DFT results

## cubic uranous oxide
rVV10 results
spin moment of uranium: 1.66 μB
experiment: ordered moment = 1.74 μB (fluorite, for U)

## K2Mn(SO4)2·2H2O [P-1, No. 2]
vdW-DF3-opt2 results
calculated energy gap: 2.4 eV

## chalcopyrite CdSnAs2 [I-42d]
DFT (LDA) results
volume per atom: 27 Å³/atom

## LuNiSi3 [Cmmm]
rev-vdW-DF2 results
volume per atom: 16 Å³/atom

## Tl6SI4 [P4/mnc]
r2SCAN0 results
volume per atom: 39 Å³/atom
experiment: volume = 36.69 Å³/atom (293 K, diffraction)

## corundum-type divanadium trioxide [R-3c, No. 167]
PBE+D3 results
B0: 216 GPa
experiment: bulk modulus = 165.79 GPa (α-Al2O3 type (trigonal), single crystal, 273 K, isothermal, Hill average, ultrasonic pulse)

## ilmenite nickel titanium trioxide
r2SCAN+U results
calculated direct band gap: 3.27 eV

## ZnSb2O6 (zinc antimonate) [P42/mnm, No. 136]
PBE+D3 results
volume per atom: 12 Å³/atom
experiment: volume = 11.19 Å³/atom (diffraction)

## Cu2CeSi2 [I4/mmm, No. 139]
DFT (LDA) results
E_form: -0.6 eV atom⁻¹

## γ-trigermanium tetranitride [Fd-3m, No. 227]
r2SCAN+D3 results
volume per atom: 10 Å³/atom

## CsYHgSe3 [Cmcm]
DFT (LDA) results
volume per atom: 29 Å³/atom
experiment: volume = 30.65 Å³/atom (153 K, diffraction)

## tetragonal trizinc diphosphide
r2SCAN+D3 results
E_form: -0.3 eV atom⁻¹
experiment: formation enthalpy = -165.3 kJ/mol (298 K)

## calcite-type cadmium(II) carbonate
r2SCANh results
B0: 109 GPa
experiment: bulk modulus = 97 GPa

## pyrochlore LHO [Fd-3m, No. 227]
HSEsol results
remark: the highest polar mode's
TO phonon frequency at Γ: 512 cm⁻¹

## spinel zinc cobaltite
vdW-DF2 results
calculated direct band gap: 0.93 eV
experiment: ZnCo2O4 (Fd-3m): optical gap = 2.26 eV (film, optical transmission)

## rock-salt samarium(II) sulfide [Fm-3m, No. 225], 4f electrons treated as valence
DFT-PBE results
net magnetic moment μ: 3.0 μ_B/atom

## rock-salt ytterbium(II) selenide
rVV10 results
volume per atom: 25 Å³/atom
experiment: volume = 26.09 Å³/atom (diffraction)

## In2La2BaSe7 [Pbam, No. 55]
DFT (LDA) results
lattice parameter along the a axis: 11.878 Å
unit cell dimension b: 12.659 Å
cell parameter along the c axis: 4.144 Å

## Fe7C3 [Pnma, No. 62]
r2SCANh results
spin moment of iron: 2.70 μB

## Heusler InMnNi2
optB86b-vdW results
lattice parameter along the a axis: 6.005 Å
experiment: a = 6.071 Å (L2_1, X-ray diffraction)

## monoclinic nickel diphosphide [C2/c, No. 15]
r2SCAN0 results
E_form: -0.5 eV atom⁻¹
experiment: formation enthalpy = -30.9 kcal/mol (298 K)

## cubic niobium-three-tin
rev-vdW-DF2 results
C33: 228 GPa
C44: 27.5 GPa
C66: 27.5 GPa
experiment: C44 = 40.8 GPa (300 K)

## Ba5Ta4O15 [P-3m1]
DFT-PBE results
E_form: -3.0 eV atom⁻¹

## chalcocyanite (cupric sulfate)
PBE+D3 results
calculated energy gap: 0.5 eV